trigonal ordered Ge₀.₆₂₅Si₀.₃₇₅ (space group P3m1, trigonal), Sn_Si (site 1 of 6), substitution level 1/18
functional: HSE06@PBE
calculated largest energy gap near the Fermi level: 0.734 eV
calculated energy separation between the highest filled and lowest empty states: 0.734 eV

ScAlN2 (space group C2)
functional: HSE06
calculated energy band gap: 2.14 eV

wurtzite aluminium nitride (space group P6₃mc, hexagonal)
functional: PW91
remark: doubtful: it includes the strain energy of another functional's geometry
ΔE_f: -1.46 eV atom⁻¹
experiment: formation enthalpy -318 kJ/mol (298 K, Kubaschewski thermochemical tables)

trigonal C₂Si(11-20) (space group P3m1, trigonal), 7.4 Å slab
functional: HSE03
vacuum work function: 4.85 eV

monoclinic CoPtNi₆Si₈ (space group Pm, monoclinic)
functional: PBEsol
mean interatomic distance between platinum and its 10 nearest neighbouring atoms: 2.560 angstrom
mean interatomic distance between cobalt and its 10 nearest neighbouring atoms: 2.456 angstrom

rhombohedral Mg₄GaBi (space group R-3m, rhombohedral)
functional: PBEsol
lattice parameter a: 4.666 angstrom
lattice parameter c: 23.63 angstrom

D019 Mg₀.₂₅Cd₀.₇₅(0001) (space group P6₃/mmc, hexagonal), 12.6 Å slab
functional: PBE
vacuum work function: 3.99 eV

orthorhombic MoRuN₂(1 0 0) (space group Pnnm, orthorhombic), 9.9 Å slab
functional: PBE
mean density of states in a window of roughly ±0.2 eV centred on E_F: 0.660 states/eV per atom

trigonal Sn₄TeS₃Se₄ (space group P3m1, trigonal), 2D form, N = 2 layers
functional: r²SCAN
remark: doubtful
electron affinity χ: 5.27 eV

cubic thorium hexaboride(3 1 1) (space group Pm-3m, cubic), 4.9 Å slab
functional: r²SCAN
γ_surf: 2.27 J/m²

fluorite-type nickel disilicide
functional: PBEsol
mean density of states in a window of roughly ±0.4 eV centred on E_F: 0.293 states/eV per atom

ScInAl2N4 (space group Pm)
functional: PBE
ε(0): 11.8

tetragonal TaZrCu (space group I4mm, tetragonal), Ta_Zr×, 27-atom simulation cell
functional: r²SCAN
mean density of states in a window of roughly ±0.4 eV centred on E_F: 0.863 states/eV per atom

monoclinic ordered Zr₀.₅Hf₀.₅O₂(0 1 0) (space group P2₁/m, monoclinic), 3.4 Å slab
functional: PBEsol
electron affinity χ: 2.98 eV

rhombohedral Pt₃Sn (space group R-3m, rhombohedral)
functional: r²SCAN
calculated energy band gap: 0.00 eV

orthorhombic ordered Ta₀.₅Nb₀.₅N(0 1 0) (space group Pmm2, orthorhombic), 10.3 Å slab
functional: PBEsol
γ_surf: 3.34 J/m²